Compound & Symmetry & System & experiment & Functional & Remark & Valence band maximum below the vacuum level [eV] \\
\hline
rock-salt NaCl & - & (001) slab, 8.4 Å thick layer & NaCl (Fm-3m): ionisation energy = 8.54 eV (photoelectric threshold) & HSE06@PBE & - & 7.72 \\
PbS & P63mc & (10-10) surface, 3.6 Å film & PbS (Fm-3m): ionisation energy = 5 eV (photoemission threshold) & PBE & - & 4.24 \\
MoO3-II & P21/m, no. 11 & two-dimensional (2D) nanosheet, 3 monolayers & MoO3 (Pnma): ionisation energy = 9.5 eV & r²SCAN+rVV10 & - & 8.86 \\
SnTe & R-3m, no. 166 & two-dimensional (2D) nanosheet, 2 monolayers & - & rev-vdW-DF2 & - & 4.53 \\
LiAlO2 & P41212 & (001) surface, 4.7 Å film & - & HSE06@PBE & - & 7.37 \\
wurtzite MgSe & P63mc, no. 186 & (11-20) slab, 8.4 Å thick layer & - & r²SCAN & - & 6.67 \\
PbCdSSe & R3m, no. 160 & (11-20) slab, 8.2 Å thick layer & - & PBEsol & - & 4.88 \\
Zr2SnPtS8 & C2/m & sheet, 2 layers & - & HSE06 & - & 6.99 \\
In2AlSb2As & P3m1, no. 156 & (11-20) slab, 6.6 Å thick layer & - & PBE & - & 4.65 \\
trigonal LiNbO3 & - & (11-20) slab, 5.2 Å thick layer & - & PBE & - & 6.32 \\
In3P2As & P3m1 & (11-20) surface, 6.2 Å film & - & r²SCAN & - & 5.33 \\
InGaNSb & P3m1, no. 156 & (11-20) slab, 3.9 Å thick layer & - & RPBE+D3 & - & 4.65 \\
ε-GaTe & P-6m2, no. 187 & two-dimensional (2D) nanosheet, 1L & GaTe (C2/m): ionisation energy = 4.95 eV & PBE+D3(BJ) & - & 5.33 \\
CdHgCl4 & C2/m & sheet, 2 layers & - & LDA & - & 7.83 \\
BiSbSe3 & R3m, no. 160 & two-dimensional (2D) nanosheet, 2 monolayers & - & r²SCAN+rVV10 & doubtful & 5.62 \\
cubic GaAs & - & (110) slab, 10.0 Å thick layer & ionisation energy = 5.47 eV ((110) face) & PBEsol & - & 4.95 \\
InAlCTe & R3m, no. 160 & (11-20) slab, 7.7 Å thick layer & - & revTPSS & - & 4.89 \\
In2GaP2As & Imm2, no. 44 & (010) slab, 6.1 Å thick layer & - & r²SCAN & - & 5.09 \\
ZrSnS4 & P2/m, no. 10 & two-dimensional (2D) nanosheet, 2 monolayers & - & rev-vdW-DF2 & - & 6.73 \\
GeBiSbTe4 & R3m, no. 160 & two-dimensional (2D) nanosheet, 2 monolayers & - & optB88-vdW & doubtful & 4.80 \\
GeSe & - & sheet & - & PBEsol & - & 4.17 \\
rock-salt CsCl & Fm-3m & (001) surface, 13.8 Å film & CsCl (Pm-3m): ionisation energy = 7.71 eV (photoelectric threshold) & PBEsol & - & 5.82 \\
α-GeTe & - & (11-20) slab, 12.7 Å thick layer & - & HSE06@PBE & - & 4.98 \\
Sn2SSe & R-3m, no. 166 & (11-20) slab, 8.3 Å thick layer & - & PBEsol & - & 4.56 \\